{"formula": "Na₂H₂OTe", "sg": "Pm, #6", "xc": "DFT-LDA", "mean electron effective mass [m_e]": 0.30}
{"formula": "Sn₃Se₄S₂", "case": "atomically thin sheet, +1% in-plane uniaxial strain perpendicular to the shortest lattice vector", "xc": "GLLB-SC", "calculated band gap [eV]": 1.9}
{"formula": "wurtzite MgO", "sg": "P63mc", "case": "+3.6% shear strain between [1-100] and [0001]", "xc": "SevenNet-0 (machine-learned potential)", "energy relative to the unstrained cell [meV/atom]": 2.432, "shear stress [GPa]": 1.759}
{"formula": "ScZnAlO4", "sg": "R3m", "case": "-2% biaxial strain in the (0001) plane", "xc": "DFT (PBEsol)", "lowest optical phonon at the zone centre (negative if imaginary) [cm⁻¹]": 104.3}
{"formula": "InS", "case": "atomically thin sheet", "xc": "DFT (r2SCAN)", "mean electron effective mass [m_e]": 0.25}
{"formula": "low-temperature Na₂Ti₃Cl₈", "xc": "PET-MAD-S 1.6 (machine-learned potential)", "volume [Å³/atom]": 22, "observed": "volume = 22.04 Å³/atom (diffraction)"}
{"formula": "Y₂Ni₂BiSb", "sg": "R3m, #160", "xc": "DFT (PBEsol)", "lattice constant a [Å]": 4.475, "lattice constant c [Å]": 21.94, "density [g/cm³]": 8.196, "mean distance to the nearest neighbour [Å]": 2.705, "shortest distance from Y to its first shell of neighbours [Å]": 2.676, "longest distance from Y to its first shell of neighbours [Å]": 3.181}
{"formula": "ilmenite-type ZnSiO₃", "sg": "R3̄, #148", "xc": "GW (G0W0 from PBE)", "calculated smallest direct gap [eV]": 6.341}
{"formula": "WTiSi₂", "sg": "Pmc2₁, #26", "xc": "BLYP", "remark": "doubtful: it includes the strain energy of another functional's geometry", "formation energy [eV/atom]": -0.1}
{"formula": "BaCaTi₂O₆", "sg": "P4/mmm, #123", "case": "uniaxial ε_[001] = +2%, ε⊥ = 0", "xc": "DFT (PBE)", "remark": "doubtful", "hole mass (harmonic mean over directions) [m_e]": 1.240}
{"formula": "gamma-La", "case": "external pressure of 2 GPa", "xc": "DFT (PBE)", "density of states within about 0.2 eV of the Fermi level [states/eV per atom]": 2.650, "mean Fermi velocity [10⁵ m/s]": 3.266}
{"formula": "CrSe", "sg": "P63/mmc", "xc": "DFT (PBEsol)", "remark": "not the ground state", "volume [Å³/atom]": 17, "observed": "volume = 17.69 Å³/atom (diffraction)"}
{"formula": "CsNaCl₂", "sg": "Cmcm, #63", "xc": "DFT (r2SCAN)", "lattice constant a [Å]": 4.358, "lattice constant b [Å]": 20.14, "lattice constant c [Å]": 5.619, "density [g/cm³]": 3.054, "mean distance to the nearest neighbour [Å]": 2.912}
{"formula": "SnGeSi₂O₈", "sg": "Pm, #6", "case": "uniaxial ε_[001] = +2.4%, ε⊥ = 0", "xc": "DFT (r2SCAN)", "hole mass (harmonic mean over directions) [m_e]": 1.476, "energy relative to the unstrained cell [meV/atom]": 5.596, "uniaxial stress, positive in tension [GPa]": 8.570}
{"formula": "CsI", "sg": "Fm-3m", "xc": "GW (G0W0 from PBE)", "calculated band gap [eV]": 6.0, "observed": "CsI (Pm-3m): band gap = 6.0 eV (approximate, undoped)"}
{"formula": "CdMgSSe", "sg": "P3m1", "xc": "PET-OMAD-S (machine-learned potential)", "remark": "without LO-TO splitting", "highest zone-center phonon frequency [cm-1]": 352}
{"formula": "Pd₂IrNiGe₂", "sg": "P6̄m2, #187", "xc": "DFT (PBEsol)", "volume [Å³/atom]": 14}
{"formula": "Al₂AsP", "sg": "P4̄m2, #115", "xc": "PET-OMat-S+D3(BJ) (machine-learned potential)", "volume [Å³/atom]": 21}
{"formula": "MnSnNP", "sg": "P3m1, #156", "xc": "MACE-MPA-0 (machine-learned potential)", "remark": "without LO-TO splitting", "highest zone-center phonon frequency [cm-1]": 454}
{"formula": "Ga₃TeSeS", "case": "atomically thin sheet, biaxial in-plane strain ε = +3%", "xc": "DFT (PBEsol)", "calculated smallest direct gap [eV]": 1.294}
{"formula": "Si₅Ge₃", "sg": "P4̄3m, #215", "xc": "PET-OMAD-S (machine-learned potential)", "formation energy [eV/atom]": 0.0}
{"formula": "Pb₂BiTaO₆", "sg": "R3̄, #148", "xc": "DFT (PBEsol)", "volume [Å³/atom]": 15}
{"formula": "TaSbO₅", "sg": "Cmcm, #63", "case": "external pressure of 3 GPa", "xc": "PET-MAD-S 1.6 (machine-learned potential)", "volume [Å³/atom]": 18}
{"formula": "W2TeO9", "sg": "Imma", "case": "Imma order with 67% unlike pairs", "xc": "DFT (PBEsol)", "remark": "doubtful: it includes the strain energy of another functional's geometry", "energy relative to the Cmmm order [meV/atom]": -10.90}
{"formula": "CsGeClI₂", "sg": "Pmmm, #47", "xc": "revTPSS", "volume [Å³/atom]": 38}
{"formula": "InGa3S4", "sg": "P3m1", "xc": "r2SCAN+D3(BJ)", "volume [Å³/atom]": 23}
{"formula": "Cs₂AuInI₆", "sg": "P4/mmm, #123", "xc": "MACE-MPA-0 (machine-learned potential)", "bulk modulus [GPa]": 18}
{"formula": "cubic BaTiO₃", "sg": "Pm3̄m, #221", "case": "-4.5% (110) biaxial strain", "xc": "SevenNet-0 (machine-learned potential)", "energy relative to the unstrained cell [meV/atom]": 61.09, "mean in-plane stress, positive in tension [GPa]": -17.83}
{"formula": "Mg₁₄AlSb", "sg": "P6̄m2, #187", "xc": "SCAN", "density of states within about 0.4 eV of the Fermi level [states/eV per atom]": 0.391}
{"formula": "CuZnO₂", "sg": "P3m1, #156", "case": "applied [11̄00]–[0001] shear of +1.12%", "xc": "SevenNet-0 (machine-learned potential)", "energy relative to the unstrained cell [meV/atom]": 0.101, "shear stress [GPa]": 0.245}
{"formula": "beta-Si₃N₄", "sg": "P6₃/m, #176", "case": "-0.5% (101̄0) biaxial strain", "xc": "GFN1-xTB (tight binding)", "hole mass (harmonic mean over directions) [m_e]": 1.683, "energy relative to the unstrained cell [meV/atom]": 0.616, "mean in-plane stress, positive in tension [GPa]": -1.750}
{"formula": "FePtNi₆", "sg": "P4/mmm, #123", "case": "+0.5% (110) biaxial strain", "xc": "DFT (PBEsol)", "lattice constant a [Å]": 3.552, "lattice constant c [Å]": 7.108, "density [g/cm³]": 11.17, "mean distance to the nearest neighbour [Å]": 2.469, "shortest distance from Ni to its first shell of neighbours [Å]": 2.459, "longest distance from Ni to its first shell of neighbours [Å]": 2.567}